Computed values

compound & symmetry & functional & stiffness matrix element C33 [GPa] & stiffness matrix element C44 [GPa] & stiffness matrix element C66 [GPa] & lab value \\
\hline
rutile germanium(IV) oxide & - & revTPSS & 543 & 146 & 249 & C33 599.4 GPa (rutile structure, 298 K), C44 161.5 GPa (rutile structure, 298 K), C66 258.4 GPa (single crystal, ultrasonics) \\
layered lithium cobalt dioxide & - & r2SCAN+D4 & 247 & 70.9 & 148 & - \\
cubic bismuth orthogermanate (Bi$_{4}$Ge$_{3}$O$_{12}$) & #220 & LAK & 122 & 40.7 & 40.7 & C44 43.6 GPa (single crystal, 298 K) \\
ε-cobalt monosilicide & - & rev-vdW-DF2 & 370 & 121 & 121 & C44 115.9 GPa (single crystal, 300 K) \\